| crystal | symmetry | functional | remark | highest optical phonon frequency at Γ [1/cm] | experimental value |
|---|---|---|---|---|---|
| ordered Mg0.5Zn0.5O | No. 115 | rigid-ion Morse (force field) | without LO-TO splitting | 667 | - |
| tin sulfide SnS2 | No. 122 | PBEsol | without LO-TO splitting | 347 | SnS2 (P-3m1): highest zone-centre phonon = 339 cm⁻¹ (single crystal, room-temperature far-infrared reflectivity) |
| lanthanum manganese bromide La3MnBr3 | No. 221 | PET-OMat-S (machine-learned potential) | not the ground state; without LO-TO splitting | 158 | - |
| CaZn2NSb | Pmmm | PET-OMAD-S (machine-learned potential) | without LO-TO splitting | 335 | - |